DFT results

According to r²SCAN, LaCoO2F (Pnma) has an atomic volume of 13 Å³/atom.
According to LDA, ZnTh(BO3)2 (P-421m) has a mass density of 5.77 g/cm3.
According to r²SCAN, KMnTe2 (potassium manganese telluride) (I-4m2) has a misfit strain for the best symmetry-preserving match to Fe(001) of 5.1 %, a smallest commensurate supercell area on Fe(001) with at most 2% strain of 74 Å² and a lattice mismatch strain with Fe(001) at the best simple match of 5.1 %.
At the PBE level, Mn2Co13Be3Si2 (manganese cobalt beryllium silicide) (I4/mmm) shows a maximum local magnetic moment of 2.70 Bohr magnetons, a magnetic polarization J of 1.23 T, an abs(P(EF)) of 21 % and a lowest energy among non-FM spin configurations, referenced to FM of 52 meV per magnetic atom.
According to r2SCAN+U, FeF3 (iron fluoride) (P-31c) has an atomic volume of 12 Å³/atom. Experiment gives FeF3 (R-3c) a volume of 12.98 Å³/atom (diffraction).
According to r²SCAN, Mn2CoGe2 (manganese cobalt germanide) (I4/mmm) has an atomic volume of 14 Å³/atom.
According to r²SCAN, cubic perovskite SrCrO3 has a mass density of 5.63 g/cm3, a cohesive energy (E_coh) of 5.44 eV per atom and a N(EF) of 0.45 per eV per atom.
At the r²SCAN level, BaFeN2 (barium iron nitride) (I-42d) shows a mass density of 6.07 g/cm3, an E_compound − E_competing phases of 131 meV/atom, a cohesive energy (E_coh) of 4.51 eV per atom and a N(EF) of 0.39 per eV per atom.
According to mBJ, YZnPO (R-3m) has a theoretical Eg^dir − Eg (mBJ) of 0.16 eV.
At the r²SCAN level, Fe2TiSi (iron titanium silicide) (Fm-3m) shows a theoretical Eg^dir of 0.84 eV. Experiment gives Fe2TiSi (full Heusler L2_1, Fm-3m) a band gap of 0.4 eV (film, 300 K, optical absorption).
According to r²SCAN, intermetallic TiFeCo2 (Fm-3m) has a misfit strain for the best simple symmetry-preserving match to GaAs(111) of 2.7 %.
At the r2SCAN linear response, Monte Carlo level, KCoO2 (potassium cobalt oxide) (I-42d) (transition: Néel) shows a Néel temperature from linear-response theory of 825 K.
At the r²SCAN level, wurtzite LiCl shows an upper limit of the electrochemical stability window vs. Li of 4.14 V, a cathodic limit vs. Li of 0.00 V, a first-step Li extraction capacity of 632 mAh/g and a Q_red (first step, Li uptake) of 0 mAh/g.
At the r²SCAN level, intermetallic Mn2Fe9Co9 (P4/mmm) shows a magnetic moment of 2.4 μB per atom.
At the r²SCAN level, MnCoB (manganese cobalt boride) (P4/mbm) shows a maximum local magnetic moment of 3.04 Bohr magnetons, a magnetic polarization J of 1.85 T, an abs(P(EF)) of 19 % and a lowest energy among non-FM spin configurations, referenced to FM of 8 meV per magnetic atom.
According to r2SCAN+U, LiFeO2 (lithium iron oxide) (P-4n2) has a lattice mismatch strain with Ni(001) for the best simple match that retains symmetry of 0.4 %.
According to r²SCAN, orthorhombic MnP (Pnma) has an atomic volume of 12 Å³/atom. As measured, it has a volume of 12.34 Å³/atom (diffraction).
According to PBE, KMnSb (potassium manganese antimonide) (P4/nmm) has an atomic volume of 29 Å³/atom. In the lab, it shows a volume of 29.00 Å³/atom (diffraction).
At the r²SCAN level, half-Heusler MnPdTe shows a maximum local magnetic moment of 4.36 Bohr magnetons, a magnetic polarization J of 0.00 T, an abs(P(EF)) of 0.0 % and a lowest energy among non-FM spin configurations, referenced to FM of -15 meV per magnetic atom.
According to r²SCAN, intermetallic CrNi3Cu2Al4 (P4/mmm) has a mass density of 6.27 g/cm3, an E_compound − E_competing phases of 42 meV/atom, a cohesive energy (E_coh) of 4.40 eV per atom and a N(EF) of 0.32 per eV per atom.
According to r²SCAN, Ca9Sb2As4O2 (I4/m) has a mass density of 3.61 g/cm3, an E_compound − E_competing phases of 33 meV/atom and a cohesive energy (E_coh) of 4.13 eV per atom.
According to r²SCAN, tetragonal SrCuO2 has a formation energy from the elements of -1.9 eV per atom.
According to r²SCAN, Mn2BiP (manganese bismuth phosphide) (P63/mmc) has a formation energy from the elements of -0.3 eV per atom.
At the r²SCAN level, LiSrFeAs2 (lithium strontium iron arsenide) (P3m1) shows an atomic volume of 22 Å³/atom.